RPBE gives NiBa₃Sb₂O₉ (space group P6₃mc) (remark: in its own antiferromagnetic order) a net magnetization of 0.0 μB/atom.

r2SCAN+D4 gives YbPO₄ (space group I4₁/amd) an enthalpy of formation of -3.1 eV/atom. As measured, it has a formation enthalpy of -1937 kJ/mol (powder, 298 K, oxide-melt drop solution calorimetry).

optB88-vdW predicts that Ba (space group Im3̄m) has a bulk elastic modulus of 10 GPa. In experiments on it, the bulk modulus is 10.3 GPa (bcc).

PBE predicts that cubic SrF₂ has a longitudinal sound velocity of 5.08 km/s, a transverse speed of sound of 2.77 km/s and a T_D of 358 K. In the lab, it shows a longitudinal speed of sound of 5.228 km/s (260 K, Hill average of single-crystal elastic constants), a transverse speed of sound of 2.92 km/s (fluorite) and a Debye temperature of 380 K (from elastic constants, ultrasonic elastic constants at low temperature).

vdW-DF3-opt2 predicts that CrAs (space group Pnma) has a Cr spin magnetic moment m_s of 1.98 μ_B and an As spin magnetic moment m_s of 0.01 μ_B. When CrAs (Pnma) is measured, the ordered moment is 1.67 μB (MnP type, for Cr, double-helix order).

HSEsol predicts that defect chalcopyrite Ga₂HgSe₄ (space group I4̄) has an a of 5.725 Å and a cell length c of 10.756 Å. Experiment gives Ga2HgSe4 (I-4) a = 5.715, c = 10.78 Å (defect chalcopyrite, 298 K).

revPBE gives Cr2O3 (space group R-3c) an isotropic modulus of rigidity of 98.9 GPa, an E (polycrystalline average) of 254 GPa, an aggregate Poisson's ratio of 0.284, a C11 of 300 GPa, a C12 of 120 GPa and a C13 of 154 GPa. Experiment gives it a shear modulus of 123.2 GPa (eskolaite, single crystal, 298 K, isotropic average), a Young's modulus of 276 GPa (probably elevated), a Poisson's ratio of 0.266 (isotropic average of measured elastic constants), a C11 of 374 GPa (eskolaite, 298 K), a C12 of 148 GPa (eskolaite, 298 K) and a C13 of 175 GPa (single crystal).

RPBE predicts that CaC₂ (space group I4/mmm) has a calculated energy band gap of 1.6 eV.

r2SCAN0 predicts that SnGa₄S₇ (space group Pc) (r²SCAN-relaxed geometry) has a calculated smallest direct gap of 4.42 eV. In the lab, SnGa4S7 (Pc) shows a band gap of 3.1 eV.

HSE06 gives InKS₂ (space group C2/c) a mean atomic volume of 29 Å³ per atom. As measured, InKS2 (C2/c) has a volume of 27.91 Å³/atom (diffraction).

PBE+D3 gives HoPO₄ (space group I4₁/amd) (remark: the highest of several in any direction) a zone-centre longitudinal optic mode frequency of 1154 cm⁻¹.

PBE predicts that L21 TiCo₂Si has a net magnetization of 0.5 μB/atom. Experimentally, it has a saturation moment per atom of 0.49 μB (L2_1).

RPBE predicts that rutile-type NiF₂ has a bulk elastic modulus of 90 GPa. As measured, it has a bulk modulus of 119 GPa.

r2SCAN0 predicts that Ni₁₂LaB₆ (space group Cmc2₁) has a net magnetization of 0.0 μB/atom.

LDA predicts that defect chalcopyrite Ga₂ZnS₄ has a mean atomic volume of 20 Å³ per atom.

RPBE gives CuHgSe₂O₆ (space group P2₁/c) (remark: it relaxed far from the starting structure) a mean atomic volume of 23 Å³ per atom. In the lab, it shows a volume of 14.51 Å³/atom (293 K, diffraction).